Calculated properties

Within PET-OMat-S (machine-learned potential), Mn7FeNi8 (Fmmm) (-1% uniaxial strain along [100]) (remark: doubtful: it relaxed to a cell whose proportions differ from the given one's by over 8%) is found to have a cell volume per atom of 12.3 Å3/atom.

Within GGA-PBE, niobium metal (Nb) (Im-3m) is found to have a cell volume per atom of 18.1 Å3/atom. Measurements on it find a volume of 17.98 Å³/atom (diffraction).

Within GGA-PBE, InAlCuO4 (R3m) is found to have a cell volume per atom of 11.5 Å3/atom.

Fe2Ga (Cmmm) (under 9 GPa pressure) was studied in GGA-PBEsol, where its cell volume per atom equals 11.3 Å3/atom.

Within GGA-PBE, AlIn2GaO6 (R3) (-1.5% isotropic strain within the (0001) plane) is found to have a cell volume per atom of 11.0 Å3/atom.

Within LDA, Na2H2OS (Pm) is found to have a cell volume per atom of 12.9 Å3/atom.

Within rev-vdW-DF2, FeSe (P4/nmm) (remark: not the ground state; doubtful) is found to have a cell volume per atom of 18.1 Å3/atom. Measurements on FeSe (P4/nmm) find a volume of 19.65 Å³/atom (293 K, diffraction).

dimanganese antimonide (Mn2Sb) (P4/nmm) (magnetic moments reversed on every other (110) plane) was studied in GGA-PBEsol, where its cell volume per atom equals 15.4 Å3/atom. When Mn2Sb (P4/nmm) is measured, the volume is 18.17 Å³/atom (diffraction).

Ga4PAsSb2 (Pm) (+1.2% uniaxial strain along [100]) was studied in r²SCAN, where its cell volume per atom equals 25.1 Å3/atom.

Within GGA-PBE, PdCo2NiO4 (P2/m) (-2.25% isotropic strain within the (100) plane) is found to have a cell volume per atom of 9.9 Å3/atom.

Within GGA-PBE, La4O4SSe (P2/m) is found to have a cell volume per atom of 20.6 Å3/atom.

Within MACE-MPA-0 (machine-learned potential), hcp molybdenum is found to have a cell volume per atom of 16.2 Å3/atom. Experimentally, Mo (Im-3m) has a volume of 15.59 Å³/atom (diffraction).

GaAlO3 (Pm-3m) was studied in GGA-PBE, where its cell volume per atom equals 9.9 Å3/atom.

Within MACE-MPA-0 (machine-learned potential), MnFe4Ni11 (Cm) (-1.2% isotropic strain within the (010) plane) is found to have a cell volume per atom of 11.2 Å3/atom.

neighborite (sodium magnesium fluoride) (+1.5% [100] uniaxial strain) was studied in PBE+D3, where its cell volume per atom equals 11.9 Å3/atom. Experimentally, unstrained NaMgF3 (Pnma) has a volume of 11.21 Å³/atom (200 K, diffraction).

4H-silicon carbide (+0.75% isotropic strain within the (0001) plane) was studied in LDA, where its cell volume per atom equals 10.3 Å3/atom. Measurements on unstrained SiC (24-layer polytype, R3m) find a volume of 10.37 Å³/atom (diffraction).